First-principles data

MgTe, (001)-oriented film, around 12 Å in thickness by DFT (PBE) -> ionization energy 5.05 eV
PbSe, sheet by rev-vdW-DF2 -> ionization energy 4.63 eV
pyrite FeS2, (001) face, 10.7 Å thick by DFT (PBEsol) (remark: doubtful) -> ionization energy 5.02 eV
B1 CdS, (001) face, 13.6 Å thick by hybrid DFT (HSE06) -> ionization energy 5.63 eV; vs experiment: CdS (P63mc): ionisation energy 7.21 eV
CdMnCl4, sheet by DFT (PBEsol) -> ionization energy 6.27 eV
ClINi (R3m, no. 160), 2D sheet, 1-layer slab by hybrid DFT (HSE06) (remark: doubtful) -> ionization energy 5.75 eV
AsIn (Pa-3, no. 205), (001) face, 11.1 Å thick by r2SCAN+D4 -> ionization energy 5.00 eV; vs experiment: AsIn (F-43m): ionisation energy 5.31 eV (photothreshold)
InTe, 2D sheet by DFT (r2SCAN) -> ionization energy 5.69 eV
LaLi3PSb (P3m1, no. 156), (11-20) face, 8.9 Å thick by DFT (PBE) -> ionization energy 3.83 eV
AsGaInP (R3m, no. 160), (11-20) face, 12.4 Å thick by PBE+D3(BJ) -> ionization energy 5.06 eV
GaInO4Zn (R3m, no. 160), (11-20) face, 6.6 Å thick by DFT (PBEsol) -> ionization energy 6.38 eV
SnGeS4, neutral S vacancy in a sheet, 24-atom cell by HSE06@PBE (remark: doubtful) -> ionization energy 6.55 eV
ZrTiO4 (C2/m), (100) surface, 5.1 Å film by DFT (PBEsol) -> ionization energy 5.97 eV
GaInS2, 2D sheet by hybrid DFT (HSE06) (remark: doubtful) -> ionization energy 7.09 eV
Al2H8Mg (P-3m1, no. 164), 2D sheet, 1-layer slab by hybrid DFT (HSE06) -> ionization energy 8.71 eV
GeS2Sb2Te2 (R3m, no. 160), 2D sheet, 1-layer slab by DFT (PBE) (remark: doubtful) -> ionization energy 5.15 eV
wurtzite CdSe, (10-10) face, 3.7 Å thick by DFT (PBEsol) -> ionization energy 5.59 eV; vs experiment: CdSe (P63mc): ionisation energy 6.62 eV (photoemission)
ZrSe3 (P21/m), sheet, 1 layer by rev-vdW-DF2 -> ionization energy 5.44 eV
MgZn2SeTe2 (Imm2), (010) surface, 4.3 Å film by HSE06@PBE -> ionization energy 5.90 eV
SSeSn (P3m1, no. 156), 2D sheet, layer count 3 by PBE+D3(BJ) (remark: doubtful) -> ionization energy 6.27 eV
3R-MoS2, 2D sheet, layer count 3 by DFT (PBEsol) (remark: doubtful) -> ionization energy 5.25 eV; vs experiment: MoS2 (2H monolayer, P63/mmc): ionisation energy 6.02 eV (monolayer, UPS)
B3NP2 (Cmcm, no. 63), 2D sheet, 1-layer slab by rev-vdW-DF2 -> ionization energy 4.55 eV
As2GaIn2Sb (P3m1, no. 156), (11-20) face, 8.6 Å thick by r2SCAN+D4 -> ionization energy 4.96 eV
SnS2, neutral S vacancy in a sheet, 36-atom cell by DFT (PBE) (remark: doubtful) -> ionization energy 5.86 eV
cristobalite-like GeSe2 (I-42d, no. 122), (110) face, 8.1 Å thick by HSE06@PBE -> ionization energy 6.67 eV
AlInSb2 (P3m1, no. 156), (11-20) face, 4.5 Å thick by optB88-vdW -> ionization energy 5.26 eV
MgGeSi2O6 (R3), sheet, 1 layer by DFT-LDA (remark: doubtful) -> ionization energy 4.76 eV
AlAs5Ga4 (I-4, no. 82), (100) face, 18.2 Å thick by PBE0@PBE -> ionization energy 5.05 eV
LuN3Sc2 (Immm, no. 71), (010) face, 4.6 Å thick by LAK -> ionization energy 3.39 eV
C3Cd2MgN6 (C2/m, no. 12), (010) face, 5.2 Å thick by HSE06@PBE -> ionization energy 5.83 eV
rock-salt ScN (Fm-3m), (001) surface, 6.8 Å film by DFT (PBE) -> ionization energy 3.51 eV
MgO3Si (C2/m, no. 12), (100) face, 18.8 Å thick by PBE+D4 -> ionization energy 7.70 eV